Computed values

| compound | symmetry | case | method | remark | result | experiment |
|---|---|---|---|---|---|---|
| ordered Sc0.5Ga0.25Al0.25N | P4/mmm | - | GGA-PBEsol | doubtful | relative permittivity εr (electronic contribution, averaged over directions) 11.62; directionally averaged long-wavelength refractive index 3.409 | - |
| HgP4 | P21/c | - | r²SCAN | - | lattice constant a 5.507 Å; lattice parameter b 5.257 Å; unit-cell edge length c 7.833 Å; density 4.960 g/cc; average nearest-neighbor distance ⟨dNN⟩ 2.244 Å; interaxial angle β in the conventional cell 106.7 deg | - |
| SnGe2 | P-3m1 | (10-11) surface, H-capped slab of thickness 3.5 Å | r²SCAN | - | ionization potential (IP) 4.6 eV | - |
| NiCo2S4 | I41/amd | - | MS2 | - | D(E) averaged from about 0.4 eV below to about 0.4 eV above EF 0.531 states/eV per atom | - |
| TiTaNbC3 | Imm2 | neutral Nb_Ti, 30-atom supercell, elemental reference states | r²SCAN | doubtful: it includes the strain energy of another functional's geometry | formation enthalpy 1.0 eV | - |
| CuAu-I Ga0.5Al0.5As | - | neutral As_Ga, 64-atom supercell, elemental reference states | PET-OMat-S (machine-learned potential) | - | formation enthalpy 1.7 eV | - |
| CaNi2Si | P63/mmc | (10-10) surface, 6.8 Å film | PET-OMat-S (machine-learned potential) | - | surface formation energy 1.6 J/m² | - |
| Ta2WMo2 | Fmmm | - | EAM (force field) | without LO-TO splitting | highest-frequency Γ mode without LO–TO splitting 245 cm-1 | - |
| 6R-PbI2 | - | - | PBE+D3(BJ) | - | E_f -0.9 eV atom⁻¹ | PbI2 (CdI2 type, P-3m1): formation enthalpy = -41.85 kcal/mol (298 K) |
| HfSn3S4Se4 | Pm | - | PET-OMat-S+D3(BJ) (machine-learned potential) | - | bulk modulus B 33 GPa | - |
| CrTaO4 | Pmn21 | (100) surface, 9.1 Å film | WC | doubtful: it includes the strain energy of another functional's geometry | surface formation energy 1.4 J/m² | - |
| Li2HfF6 | P-31m | (10-10) surface, 17.2 Å thick | GGA-PBEsol | - | theoretical minimum vertical band gap 7.609 eV | - |
| body-centered cubic V | - | - | EAM (force field) | - | mean atomic volume 14 Å^3/atom | volume = 13.78 Å³/atom (diffraction) |
| Li2TaNbO6 | R-3 | (11-20) surface, 7.8 Å film | WC | - | theoretical minimum vertical band gap 2.625 eV | - |
| ordered Hf0.5Zr0.5O2 | P21/c | (001) surface, 8.0 Å thick | DFT-LDA | - | electron affinity χ 3.3 eV | - |
| B2AsSb | P3m1 | - | GGA-PBE | - | mean atomic volume 16 Å^3/atom | - |